| Crystal | Space group | Method | Remark | Result | measured |
|---|---|---|---|---|---|
| tetragonal MnPd15Au4 | P4/mmm | r2SCAN meta-GGA | - | largest atomic moment 4.18 μB; magnetisation 0.29 T; size of the spin polarisation at Fermi level 28 %; lead of parallel spins over the best other order 16 meV per magnetic atom | - |
| monoclinic TiSi2O6 | C2/c | r2SCAN meta-GGA | - | free path beyond which half of the heat is carried at 300 K by the Boltzmann equation in r2SCAN 29.6 nm; share of the heat-carrying phonons' scattering that is by four-phonon collisions at 300 K by the Boltzmann equation in r2SCAN 14.0 % | - |
| rhombohedral GeSb3Se6 | R3 | rev-vdW-DF2 | - | volume 29 Å³ per atom | - |
| trigonal NaAlPH | P3m1 | HSE06 hybrid DFT | - | calculated band gap 3.0 eV | - |
| (110) tetragonal LiPN2 surface | I-42d | r²SCAN+rVV10 | - | surface energy 2.3 J/m² | - |
| orthorhombic Li3AgGe | Cmcm | r²SCAN+rVV10, from the Fermi surface | - | mean plasma frequency 4.84 eV | - |
| (11-2) monoclinic Rb2Sb3Te6 surface | C2/m | r²SCAN+rVV10 | perhaps lowered by a distortion | surface energy 0.3 J/m² | - |
| tetragonal Ga2BiP | I-42d | r²SCAN+rVV10 | - | lattice thermal conductivity along a at 300 K by the Boltzmann equation in r2SCAN 13.10 W/(m K); lattice thermal conductivity along b at 300 K by the Boltzmann equation in r2SCAN 13.10 W/(m K); lattice thermal conductivity along c at 300 K by the Boltzmann equation in r2SCAN 10.78 W/(m K); free path beyond which half of the heat is carried at 300 K by the Boltzmann equation in r2SCAN 238.4 nm; mean lattice thermal conductivity with one isotope of each element at 300 K by the Boltzmann equation in r2SCAN 12.47 W/(m K); share of the heat-carrying phonons' scattering that is by four-phonon collisions at 300 K by the Boltzmann equation in r2SCAN 13.0 % | - |
| matlockite (lead chlorofluoride) | P4/nmm | r2SCAN meta-GGA | - | density 7.09 g/cm³; energy above competing phases -42 meV/atom; cohesive energy 3.68 eV/atom | density = 7.05 g/cm³ (matlockite) |
| Ruddlesden–Popper Sr3V2O7 | I4/mmm | r²SCAN+U | - | bulk modulus 144 GPa | - |
| tetragonal La2ZnSb4 | P-4m2 | r2SCAN meta-GGA | - | shear modulus 31 GPa; Young's modulus 78 GPa | - |
| cubic perovskite rubidium calcium fluoride | - | G0W0@r²SCAN (with r²SCAN's spin-orbit coupling added) | - | calculated least direct gap by G0W0 with spin-orbit coupling 11.16 eV; calculated excess of the least direct gap over the band gap by G0W0 with spin-orbit coupling 0.13 eV | - |
| tetragonal Nd4SbTe3 | I4/mmm | r2SCAN meta-GGA | - | bulk modulus 61 GPa | - |
| monoclinic lithium triniobate (LiNb3O8) | P21/c | HSE06 hybrid DFT | - | calculated least direct gap 4.78 eV; density 5.00 g/cm³; energy above competing phases -4 meV/atom | band gap = 3.89 eV (powder, optical absorption edge) |
| ScPd | Pm-3m | isotropic Eliashberg theory in r²SCAN | - | superconducting temperature by isotropic Eliashberg theory in r2SCAN, with any correction for spin-orbit coupling 0.0 K | - |
| Hg4ZnS5 | R3m | r2SCAN meta-GGA | - | volume 25 Å³ per atom | - |
| hexagonal Zr2PbC | P63/mmc | Eliashberg theory (on r²SCAN's linear response, with PBEsol's spin-orbit correction) | - | Sommerfeld coefficient γ in r2SCAN, with any correction for spin-orbit coupling 5.35 mJ/(mol K²); superconducting temperature by anisotropic Eliashberg theory in r2SCAN, with any correction for spin-orbit coupling 0.6 K; electron-phonon coupling λ 0.42; superconducting temperature by isotropic Eliashberg theory 0.4 K; London penetration depth without defects 50 nm; coherence length without defects in r2SCAN, with any correction for spin-orbit coupling 1426 nm | - |
| scheelite-type calcium tungstate | - | strained cells' levels (r²SCAN, without spin-orbit coupling) | - | electrons' deformation potential 1.1 eV | - |
| La2ReO5 | I4/m | HSE06 hybrid DFT | - | calculated band gap 2.2 eV | - |
| cubic Sc2ZrAg | Fm-3m | DFT-LDA | - | bulk modulus 82 GPa | - |
| 2H-niobium ditelluride | P63/mmc | rev-vdW-DF2 | - | density 7.18 g/cm³; energy above competing phases 32 meV/atom; states at Fermi level 1.17 per eV per atom | NbTe2 (C2/m): density = 7.6 g/cm³ |
| orthorhombic CuGaSeS | I212121 | AMSET without the carriers' screening of phonons (r²SCAN's bands fitted to HSE06's, with spin-orbit coupling) | - | mobility of holes at 600 K by AMSET 23 cm²/(V s); peak power factor with holes at 600 K by AMSET 24.9 μW/(cm K²); Seebeck coefficient with 10¹⁹ holes per cm³ at 600 K by AMSET 446 μV/K; peak figure of merit with holes at 600 K for an assumed lattice 0.76; mobility of holes at 600 K by AMSET along the second-best axis 23 cm²/(V s); rate at which polar phonons scatter holes in the pure crystal at 600 K 90.8 per ps | - |
| monoclinic LaNb7O12 | P21/c | r2SCAN meta-GGA | - | formation energy -2.8 eV per atom | - |
| 211 MAX phase vanadium aluminum carbide | - | r2SCAN meta-GGA | - | magnetic moment 0.0 μB per atom | - |